Calculated properties

[DFT-PBEsol] Cd6SeTe5 (space group Cm): bulk modulus B0 = 43 GPa
[CHGNet 0.3.0 (machine-learned potential)] Mg2Pb (space group Fm-3m), on the lattice of Mg2Sn: bulk modulus B0 = 35 GPa [experiment: unstrained Mg2Pb (Fm-3m): bulk modulus 38.6 GPa (Voigt average from measured stiffnesses)]
[DFT-PBE] C (space group Fd-3m): bulk modulus B0 = 433 GPa [experiment: bulk modulus 444 GPa (diamond, 298 K, isothermal, Reuss, from equation of state)]
[DFT (LDA)] SnSi5 (space group P3m1): bulk modulus B0 = 83 GPa
[WC] Mg3O2S (space group P-3m1): bulk modulus B0 = 116 GPa
[DFT-PBE] NbAs (space group I41md), on the lattice of NbP: bulk modulus B0 = 250 GPa [experiment: NbAs (tetragonal, I41md): bulk modulus 180 GPa (high-pressure XRD)]
[DFT-PBE] ordered Cd0.5Zn0.5S0.75Se0.25 (space group Pm): bulk modulus B0 = 56 GPa
[PET-OMat-S (machine-learned potential)] TiWCu2 (space group P4/mmm): bulk modulus B0 = 168 GPa
[MACE-MPA-0 (machine-learned potential)] NbC (space group P-6m2): bulk modulus B0 = 339 GPa [experiment: NbC (Fm-3m): bulk modulus 320 GPa (298 K, isothermal)]
[DFT-PBE] HfAg3 (space group Pm-3m), at the lattice parameters of HfRh3: bulk modulus B0 = 270 GPa
[PET-MAD-S 1.6 (machine-learned potential)] ordered PbS0.25Se0.75 (space group Pmmm): bulk modulus B0 = 49 GPa
[DFT-PBEsol] TiVC2 (space group P4/mmm): bulk modulus B0 = 296 GPa
[DFT-PBE] Mg5ZnS6 (space group Cmmm): bulk modulus B0 = 76 GPa
[SevenNet-0 (machine-learned potential)] rutile SnO2 (space group P42/mnm): bulk modulus B0 = 168 GPa [experiment: bulk modulus 203 GPa (polycrystal, ultrasonic)]
[PET-MAD-S 1.6+D3(BJ) (machine-learned potential)] In3As2P (space group P3m1): bulk modulus B0 = 61 GPa
[EAM (force field)] CoAl2 (space group P-3m1) (remark: doubtful: it relaxed to a cell whose proportions differ from the given one's by over 8%): bulk modulus B0 = 94 GPa
[DFT-PBEsol] antifluorite Mg2Si: bulk modulus B0 = 56 GPa [experiment: bulk modulus 55 GPa]
[SevenNet-l3i5 (machine-learned potential)] Y5LuTa2O14 (space group C2/m): bulk modulus B0 = 141 GPa
[GFN1-xTB (tight binding)] Ga3Al3PAs5 (space group P3m1): bulk modulus B0 = 63 GPa
[DFT (LDA)] Ge3N4 (space group I-43d): bulk modulus B0 = 204 GPa [experiment: Ge3N4 (Fd-3m): bulk modulus 295 GPa (powder, high-pressure equation of state)]
[MACE-MPA-0 (machine-learned potential)] ordered In0.2Ga0.6Al0.2As (space group C2), ordered C2 structure with 50% unlike-atom pairs: bulk modulus B0 = 61 GPa
[PET-OMat-S (machine-learned potential)] Na2CoSiO4 (space group C2/m): bulk modulus B0 = 121 GPa
[PET-MAD-S 1.6+D3(BJ) (machine-learned potential)] ordered BiSbSe1.5Te1.5 (space group Pm): bulk modulus B0 = 30 GPa
[SevenNet-0 (machine-learned potential)] ordered CdGe0.5Si0.5N2 (space group Pc): bulk modulus B0 = 155 GPa
[PET-MAD-S 1.6 (machine-learned potential)] ordered Sr0.5Ba0.5O (space group R-3m), P = 4 GPa: bulk modulus B0 = 97 GPa
[MACE-MPA-0 (machine-learned potential)] ScTaO4 (space group Cmmm): bulk modulus B0 = 187 GPa
[DFT-PBE] NbN (space group Fm-3m): bulk modulus B0 = 309 GPa [experiment: bulk modulus 319 GPa (on a polycrystal)]
[DFT-PBE] HfO2 (space group Pca21): bulk modulus B0 = 197 GPa [experiment: HfO2 (PbCl2 type, Pnma): bulk modulus 340 GPa]
[PET-OMat-S (machine-learned potential)] InGa2As2Sb (space group Imm2): bulk modulus B0 = 49 GPa
[PBE+D3(BJ)] PtS2 (space group P-3m1): bulk modulus B0 = 61 GPa
[PET-MAD-S 1.6 (machine-learned potential)] YN (space group P63/mmc), initialized in the P63/mmc phase: bulk modulus B0 = 124 GPa
[PBE+D3(BJ)] ZrS2 (space group P-3m1): bulk modulus B0 = 40 GPa [experiment: bulk modulus 32.7 GPa (powder, synchrotron XRD without pressure medium)]